Calculations on a Pb_Sr center in distrontium copper trioxide (Sr2CuO3) [Immm] (1 in 10) with DFT (PBEsol) yield a lattice constant a of 3.492 Å, a lattice constant b of 3.914 Å, a lattice constant c of 12.51 Å, a mean distance from the doped site to its 7 nearest neighbours of 2.616 Å and a change in volume per atom of 0.451 %.

Calculations on the (110) surface of YB6 [Pm-3m] (11.5 Å film) with r2SCAN meta-GGA yield a surface energy of 2.83 J/m2.

With HSE06 hybrid DFT, we obtain for an Ag_i× center in Ba5Ag2Sn [Fmmm] (32-atom cell, from the pure elements) (remark: doubtful: it includes the strain energy of another functional's geometry) a defect formation energy of 0.49 eV.

Calculations on a 2D form of HfPtSe2Te2 with DFT (PBEsol) (remark: doubtful) yield an electron affinity of 4.62 eV.

With MACE-MPA-0 (machine-learned potential), we obtain for a V_In× center (site 1 of 2) in Co3Ni3In2 [Amm2] (32-atom cell, from the pure elements) a defect formation energy of 2.41 eV.

With r2SCAN meta-GGA, we obtain for a (0001) slab of Ca3Mg4 [P63/m] (10.9 Å film) (remark: doubtful) a density of states within about 0.2 eV of the Fermi level of 0.828 states/eV per atom.

Calculations on Mg6In2N [Fm-3m] with PET-MAD-S 1.6 (machine-learned potential) yield a longitudinal speed of sound in a polycrystal of 4.787 km/s, a transverse speed of sound in a polycrystal of 2.764 km/s and an elastic Debye temperature of 342.4 K.

Calculations on RuNbO4 [P-421m] with r2SCAN+D3(BJ) yield a volume of 11.0 Å³/atom.

With DFT (PBEsol), we obtain for the (001) surface of CsHgBrI2 [P21/m] (8.2 Å film) an electron affinity of 3.52 eV.

Calculations on a Cl_N center (site 2 of 3) in Hf3Zr4N7 [R3] (1 in 14) with r2SCAN-L (remark: doubtful: it includes the strain energy of another functional's geometry) yield a substitution energy of 4.36 eV.

Calculations on a (10-10) slab of LaAg3Sb2 [P-3m1] (16.0 Å film) with r2SCAN+D3(BJ) yield a surface energy of 1.08 J/m2.

Calculations on a Pt_Ir center in YIrAsO [P4/nmm] (1 in 8) with AM05 yield a density of states within about 0.4 eV of the Fermi level of 0.358 states/eV per atom.

Calculations on a (110) slab of HfRuSb [F-43m] (17.7 Å film) with HISS (remark: doubtful: it includes the strain energy of another functional's geometry) yield a surface energy of 1.55 J/m2.

Calculations on a (010) slab of InAl2Sb3 [Imm2] (6.7 Å film) with PET-OMat-S (machine-learned potential) yield a surface energy of 0.53 J/m2.

With r2SCAN meta-GGA, we obtain for the (100) surface of ScMnRuSi2 [I-4m2] (7.7 Å film) a density of states within about 0.2 eV of the Fermi level of 0.485 states/eV per atom, a spin polarisation near the Fermi level of 8.50 % and a largest spin moment on one atom of 3.672 μB.

Calculations on a Bi_Mn center in K2MnH6 [Fm-3m] (1 in 4) with r2SCAN meta-GGA yield a largest spin moment on one atom of 2.564 μB.

With HSE06 hybrid DFT, we obtain for the (100) surface of TlInF3 [I4/mmm] (8.6 Å film) an electron affinity of 2.55 eV.

Calculations on In3AlSb4 [C2/m] with SCAN+rVV10 yield a calculated band gap of 0.00 eV.

With HSE06 hybrid DFT, we obtain for a V_Pb× center in PbSnSe2 [P-1] (32-atom cell) a calculated widest gap near the Fermi level of 0.375 eV and a calculated gap between filled and empty levels of 0.000 eV.

With r2SCAN meta-GGA, we obtain for a K_Hf center in 1T-hafnium(IV) telluride [P-3m1] (1 in 9) (remark: doubtful: it includes the strain energy of another functional's geometry) a substitution energy of 3.19 eV.

Calculations on a (101) slab of IrNi5Zn4 [P4/mmm] (7.8 Å film) with DFT (PBEsol) yield a surface energy of 2.20 J/m2.

With DFT (PBEsol), we obtain for a (0001)-oriented slab of V2Ru (about 13 Å thick ({111} on the underlying cubic axes)) a work function of 4.03 eV.

With MS-B86bl, we obtain for a (11-20)-oriented slab of TiTaZnC (about 9 Å thick (on the ordered crystal's own axes), with Hf for the outermost Ti) a work function of 2.93 eV.

Calculations on a (10-10) slab of Mn2AlO6 [P-31m] (12.2 Å film) with r2SCAN meta-GGA yield a mean distance to the nearest neighbour of 1.809 Å, a distance between the film's outermost nuclei of 11.15 Å and a shortest distance between two atoms of 1.730 Å.

With DFT (PBEsol), we obtain for a (11-20) slab of ScPtNiGa [P63mc] (10.4 Å film) a density of states within about 0.2 eV of the Fermi level of 0.607 states/eV per atom.

Calculations on a S_B center (next to 2 B) in W3RhB3 [Cmcm] (1 in 18) with PET-OMAD-S (machine-learned potential) yield a substitution energy of 3.28 eV.

With HSE06 hybrid DFT, we obtain for ilmenite-type LiNbO3 [R-3] a calculated widest gap near the Fermi level of 5.613 eV and a calculated gap between filled and empty levels of 5.613 eV. Experiment gives LiNbO3 (trigonal, R3c) a band gap of 4.2 eV (single crystal).

Calculations on a (100) slab of uranium diarsenide (UAs2) [P4/nmm] (5.9 Å film) with DFT (PBEsol) yield a calculated band gap of 0.00 eV. Experimentally, bulk UAs2 (P4/nmm) has a band gap of 0 eV (a metal, no gap).

Calculations on a (001) slab of RuInO4 [P2/c] (10.4 Å film) with HSE06 hybrid DFT (remark: not the ground state) yield a calculated band gap of 1.68 eV.

Calculations on Ga2AlPAs2 [Imm2] with r2SCAN meta-GGA yield an energy of formation of -0.54 eV/atom.

With LAK, we obtain for Co2AlSiGe2 [P-4m2] a density of states within about 0.4 eV of the Fermi level of 0.531 states/eV per atom.

With HSE06 hybrid DFT, we obtain for a (110) slab of La4YCu5 [P4/mmm] (5.0 Å film) (remark: doubtful: it includes the strain energy of another functional's geometry) a surface energy of 0.82 J/m2.